First-principles data

We ran PBEsol on LaCoSi (space group I4₁md, #109) (remark: without LO-TO splitting) and found that its highest optical phonon frequency at Γ is 334 1/cm.

When MgAg2Te2 (space group P-3m1) is calculated with AM05 (remark: without LO-TO splitting), the highest optical phonon frequency at Γ is 202 1/cm.

When PbMgSnSe₃ (space group Imm2, #44) is calculated with r2SCAN (remark: without LO-TO splitting), the highest optical phonon frequency at Γ is 211 1/cm.

We ran r2SCAN on Pd₂AuIn₄ (space group C2/m, #12) (shear strain of +3% between the [010] and [001] directions) (remark: doubtful: the k-mesh, or the interpolation on it, may be too coarse; without LO-TO splitting) and found that its highest optical phonon frequency at Γ is 167 1/cm.

When TiAuIn₂ (space group P4/mmm, #123) (-1.2% uniaxial strain parallel to [001]) is calculated with PET-OMat-S (machine-learned potential) (remark: without LO-TO splitting), the highest optical phonon frequency at Γ is 214 1/cm.

When CMo₂ (space group P3̄m1, #164) ((101̄0) in-plane biaxial strain of -0.75%) is calculated with PBEsol (remark: without LO-TO splitting), the highest optical phonon frequency at Γ is 637 1/cm.

Measurements on CO2 (alpha-CO2 (cubic), Pa-3) find a highest zone-centre phonon of 2344 cm⁻¹ (film, 65 K, infrared transmission spectroscopy). When CO₂ (space group C2, #5) ((001) in-plane biaxial strain of -3%) is calculated with PBEsol (remark: without LO-TO splitting), the highest optical phonon frequency at Γ is 1329 1/cm.

We ran HSE06 on V₂Ga₃ (space group C2/m, #12) (remark: without LO-TO splitting) and found that its highest optical phonon frequency at Γ is 296 1/cm.

We ran PBEsol on Ga2PAs (space group P3m1) (remark: without LO-TO splitting) and found that its highest optical phonon frequency at Γ is 372 1/cm.

We ran r2SCAN on Ba₂Ag₂AsBi (space group P6̄m2, #187) (remark: without LO-TO splitting) and found that its highest optical phonon frequency at Γ is 148 1/cm.

We ran PBEsol on Si3GeSn2 (space group P3m1) (remark: without LO-TO splitting) and found that its highest optical phonon frequency at Γ is 452 1/cm.

When W₂V₂CN₃ (space group Pm, #6) is calculated with PBEsol (remark: without LO-TO splitting), the highest optical phonon frequency at Γ is 702 1/cm.